AlBN$_{2}$ (#8), biaxial ε$_{∥}$ = -0.75%, (001) plane / LDA / E$_{strained}$ − E$_{unstrained}$: 1.780 meV atom⁻¹ / average of the two in-plane principal stresses (tension taken as positive): -4.207 GPa
Cs$_{6}$OTe$_{2}$ (#164) / PET-OMat-S (machine-learned potential) / V/N: 44.8 Å³ per atom
InAl$_{3}$P$_{3}$Sb (#25), biaxial ε$_{∥}$ = -1.5%, (001) plane / r2SCAN-L / E$_{strained}$ − E$_{unstrained}$: 3.962 meV atom⁻¹ / average of the two in-plane principal stresses (tension taken as positive): -1.751 GPa
LaCN$_{2}$Br (#11) / HISS / computed VBM–CBM gap: 5.10 eV
In$_{2}$GaAlN$_{4}$ (#111) / PBEsol on HSE06 bands + SOC / in-plane (ab) hole mobility at 300 K: 66.03 cm2/V·s / μ$_{h}$ (∥ c, 300 K): 60.56 cm2/V·s / μ$_{p}$ (∥ strained plane, avg., 300 K): 66.03 cm2/V·s / μ$_{p}$ normal to the strained plane at 300 K: 60.56 cm2/V·s
RhPt$_{2}$Zn (#65), biaxial ε$_{∥}$ = -1.5%, (001) plane / r²SCAN / distance from Zn to its farthest first-shell neighbor: 2.778 Å / out-of-plane strain ε$_{⊥}$ for the (001) orientation: 1.304 %
RhNiZn$_{2}$ (#225) / WC / V/N: 12.5 Å³ per atom
lanthanum yttriate (LaYO$_{3}$) (#187) / PBE0 / computed E$_{g}$ (direct): 4.250 eV
ZrWAg (#129) / HSE06 / density of states N(E) averaged over approximately E$_{F}$ ± 0.2 eV: 0.398 states/eV per atom
K$_{3}$H$_{3}$Br$_{2}$ClI$_{3}$ (#1) / PBEsol / relative permittivity ε$_{r}$ (electronic contribution, averaged over directions): 2.754 / n$_{∞}$ (orientational average): 1.659
zinc-blende BP (F-43m), +1.5% shear strain between [001] and [110] / PBEsol (remark: without LO-TO splitting) / maximum zone-center phonon frequency (no LO-TO splitting): 818 cm⁻¹; vs observed: unstrained BP (zinc blende, F-43m): highest zone-centre phonon 794 cm⁻¹ (300 K, Raman scattering)
Be$_{2}$CdPbSe$_{4}$ (#82) / r²SCAN / lowest zone-centre optic mode frequency (negative when imaginary): 47.90 cm⁻¹
HfRh$_{4}$Zn$_{2}$Si (#123) / PET-MAD-S 1.6 (machine-learned potential) / shear modulus (VRH average): 78.06 GPa / Young's modulus (Voigt–Reuss–Hill average): 207.5 GPa / second-order elastic constant C$_{11}$: 293.8 GPa / second-order elastic constant C$_{12}$: 121.0 GPa / second-order elastic constant C$_{13}$: 183.3 GPa / second-order elastic constant C$_{33}$: 261.4 GPa
NaAg$_{2}$TlCl$_{6}$ (#146) / PET-OMat-S (machine-learned potential) / shear modulus (VRH average): 4.87 GPa / Young's modulus (Voigt–Reuss–Hill average): 13.79 GPa / second-order elastic constant C$_{11}$: 35.78 GPa / second-order elastic constant C$_{12}$: 26.85 GPa / second-order elastic constant C$_{13}$: 20.89 GPa / second-order elastic constant C$_{33}$: 35.98 GPa
Be$_{2}$Mg$_{2}$SeTe$_{3}$ (#160) / MS1 / conduction-band effective mass: 0.39 m₀
K$_{2}$ThSb$_{2}$ (#164) / MS1 / V/N: 38.6 Å³ per atom
Hf4Au4InGa3 (P-43m) / PBEsol (remark: without LO-TO splitting) / maximum zone-center phonon frequency (no LO-TO splitting): 194 cm⁻¹
IrAg$_{2}$CuAl$_{4}$ (#156) / OFR2 (remark: doubtful: it includes the strain energy of another functional's geometry) / E$_{form}$: -0.29 eV atom⁻¹
LuScV2O8 (I-4m2) / HSE06 / crystal density: 5.084 g/cc / mean nearest-neighbor separation: 1.778 Å / a-axis length: 6.916 Å / c: 6.142 Å / average distance from Sc to its 8 nearest neighbors: 2.266 Å / average distance from Lu to its 8 nearest neighbors: 2.315 Å
RbK2P (Fm-3m) / RPA@r2SCAN / E$_{form}$: -0.30 eV atom⁻¹
barium bismuth oxyborate (BaBiBO$_{4}$) (#12) / r2SCAN+D3(BJ)-ATM / static relative permittivity: 16.6
RbAuC$_{2}$ (#131) / HSE06 / crystal density: 4.531 g/cc / mean nearest-neighbor separation: 1.957 Å / a-axis length: 5.177 Å / average distance from Au to its 2 nearest neighbors: 1.971 Å
SnGe$_{7}$C$_{2}$ (#119) / LDA / lowest zone-centre optic mode frequency (negative when imaginary): 42.12 cm⁻¹
In$_{2}$PdNi (#123), strained +2.25% in shear between [001] and [100] / HSE06 / computed VBM–CBM gap: 0.00 eV